Compound	Space group	Case	Method	Result	experimental value
AcNiGe2	#63	(110) surface, NSP calculation	DFT (r2SCAN)	surface energy 1.11 J m⁻²	-
HgGeO3	#148	-	r2SCAN+rVV10	heat of formation -1.26 eV per atom	-
In knocked out of AlAs at +2.4% strain	-	-	PBEsol Born-Oppenheimer dynamics	threshold displacement energy 7.73 eV	-
electron-doped CN/Si3/Br (ε = +2%, n = 2×10¹³ cm⁻²)	-	-	VASP (PBE, rigid bands)	voltage on the gate -1.72 V; capacitance equivalent thickness 1.76 nm	-
K2La4Ti4O15	#123	-	DFT (r2SCAN)	density 5.02 g/cm³; atomisation energy per atom 6.51 eV per atom	-
NbSiAs	#129	-	r2SCAN+rVV10	heat of formation -0.67 eV per atom	-
Co5Ir3P4	P-4m2	(001) surface	RPBE	E_ads(N) from RPBE -0.49 eV	-
Ca2PdH4	#139	(110) surface	r2SCAN+rVV10	surface energy 0.90 J m⁻²	-
BP (dopant: Be, doping density: 10^20.37/cm³, growth: 1100 °C at anion share 0.6)	-	-	VASP (PBEsol)	common logarithm of the number of holes per cubic centimeter 20.37; acceptor level measured from the valence-band edge 0.0710 eV; supersaturation in energy terms 0.518 eV	-
LaIr2	Fd-3m	(111) surface, another cut	DFT (r2SCAN)	surface energy 1.78 J m⁻²	-
Na8(O2)(PO4)2	C2/m	-	DFT (r2SCAN)	magnetic moment per atom 0.00 μ_B/atom	-
Rb2O	#164	-	HSE06+D3	calculated band-gap energy 2.22 eV	-
TlCl	#221	-	r2SCAN+rVV10	volume per atom 27.3 Å3/atom	volume 29.68 Å³/atom (diffraction)
RhPtSb2	#164	-	BEEF-vdW	heat of formation -0.39 eV per atom	-
Ga2In2AsSb3 under −2% strain	-	-	HSE with spin-orbit coupling, exact exchange interpolated by composition	min(ΔEΓX, ΔEΓL) -0.0106 eV	-
Ba2CuO2I	#139	-	r2SCAN+rVV10	magnetic moment per atom 0.00 μ_B/atom	-